First-principles data

compound; space group; system; method; remark; result; expt.
La6SbAs2Te3; C2/m; -; DFT (r2SCAN); -; E_form -1.80 eV/atom; -
ordered In0.2Al0.8Sb0.2P0.8; Cm; -; hybrid DFT (HSE06); doubtful; conduction-band effective mass 0.35 mₑ; -
MoWHfTa; F-43m; using the TaNbWMo cell parameters; HISS; -; calculated E_g 0.00 eV; -
CuCaSi3; I4mm; -; DFT (PBEsol); -; "density of states within about 0.2 eV of the Fermi energy 0.204 states/eV per atom; Voigt–Reuss–Hill shear modulus 47.43 GPa; VRH Young's modulus 121.5 GPa; elastic constant C11 137.2 GPa; elastic constant C12 68.07 GPa; elastic constant C13 65.40 GPa"; -
zinc-blende GaSb; F-43m; -; DFT (PBEsol); -; "mean phonon thermal conductivity κ_ph at a temperature of 300 K 31.67 W/mK; direction-averaged lattice contribution to the thermal conductivity at 300 K with every element isotopically pure 32.52 W/mK"; thermal conductivity 32 W/(m K)
GaKSe2; C2/c; (001) biaxial strain, ε_∥ = +2.4%, ε_⊥ = 0; PET-OMAD-S (machine-learned potential); -; "strain energy E_s 2.845 meV atom⁻¹; average of the two in-plane principal stresses (tension taken as positive) 0.601 GPa"; -
VPd3; Pm-3m; +0.75% uniaxial strain along [111]; DFT (r2SCAN); not the ground state; "density of states within about 0.2 eV of the Fermi energy 0.872 states/eV per atom; mean magnitude of the group velocity on the Fermi surface 2.928 10⁵ m/s; spin polarization near E_F 60.37 %; maximum atom-resolved spin moment 1.707 Bohr magnetons; strain energy E_s 0.788 meV atom⁻¹; uniaxial stress σ (positive in tension) 2.112 GPa"; -
Sn2GeSiO8; C2/m; -; DFT (PBEsol); -; low-frequency dielectric constant 13.5; -
ZnPbRb2F6; Fm-3m; -; HSE06+BSE; -; "binding energy E_bind of the lowest momentum-direct exciton 1.460 eV; E_X (lowest bright state) 4.857 eV; refractive index n at 589 nm with electron-hole interaction 1.703"; -
Mn2PrSi2; I4/mmm; -; MACE-MPA-0 (machine-learned potential); -; volume per atom 17.0 Å³ per atom; volume 17.04 Å³/atom (diffraction)
InAsS; P21/m; -; DFT (r2SCAN); doubtful: differences from other cells or methods may come from unequal k-meshes, smearings or other settings; frequency of the lowest Γ-point optical mode (negative values denote imaginary frequencies) -30.56 cm⁻¹; -
ordered Ba0.2Sr0.4Ca0.4O; C2/m; -; vdW-DF-cx; -; E_form -3.05 eV/atom; -
Te2Se; R3m; (0001) biaxial strain, ε = -2%; r2SCAN+D3(BJ); -; "strain energy E_s 6.508 meV atom⁻¹; average of the two in-plane principal stresses (tension taken as positive) -1.724 GPa"; -
KHBr2; R-3m; -; r2SCAN+D3(BJ); -; low-frequency dielectric constant 7.4; -
ZnCu6Au; P4/mmm; using the NiCu6Zn cell parameters; DFT (r2SCAN); -; resistivity ρ at 300 K 2.8 micro-ohm cm; -
InPd3Sr2; R-3m; -; DFT (r2SCAN); -; frequency of the lowest Γ-point optical mode (negative values denote imaginary frequencies) 55.42 cm⁻¹; -